- Cs2SiAs2 [Ibam]: PBE cell volume per atom 37.3 Å3/atom; vs experiment: volume 35.06 Å³/atom (diffraction)
- intermetallic SrNi3Zn5 [Cmcm], no spin: r2SCAN+rVV10 cell volume per atom 16.0 Å3/atom
- Tl5Lu3Y2O10 [C2/m]: HSE06+D3 cell volume per atom 16.3 Å3/atom
- trigonal tellurium [P3221]: PBE cell volume per atom 35.1 Å3/atom; vs experiment: volume 33.94 Å³/atom (diffraction)
- Ba2MnSbO6 [I4/mmm]: r2SCAN+U cell volume per atom 13.5 Å3/atom
- CsMgVO4 (cesium magnesium vanadium oxide) [F-43m]: r²SCAN cell volume per atom 20.8 Å3/atom
- LiTaMoO6 [P-421m]: r²SCAN cell volume per atom 11.2 Å3/atom
- Li2ZnCr2O8 (lithium zinc chromium oxide) [P-4]: PBE cell volume per atom 14.6 Å3/atom
- CaRh3B2 (calcium rhodium boride) [P6/mmm]: r²SCAN cell volume per atom 13.0 Å3/atom; vs experiment: volume 12.98 Å³/atom (diffraction)
- Bi2HfO4Te [P4/mmm]: r²SCAN cell volume per atom 16.4 Å3/atom
- Ca3Ge [Pnma]: r²SCAN cell volume per atom 32.0 Å3/atom
- Hf2Ta2O9 [P-1]: r²SCAN cell volume per atom 10.3 Å3/atom
- GdRhF6 [R-3]: PBE cell volume per atom 17.3 Å3/atom
- Cs3BP2 [Immm]: PBE cell volume per atom 39.1 Å3/atom; vs experiment: Cs3BP2 (C2/c): volume 36.78 Å³/atom (diffraction)
- Sc3AlO6 (scandium aluminum oxide) [R-3]: PBE cell volume per atom 11.2 Å3/atom
- TlMnO(OH)3 [C2]: r2SCAN+U+rVV10 cell volume per atom 10.2 Å3/atom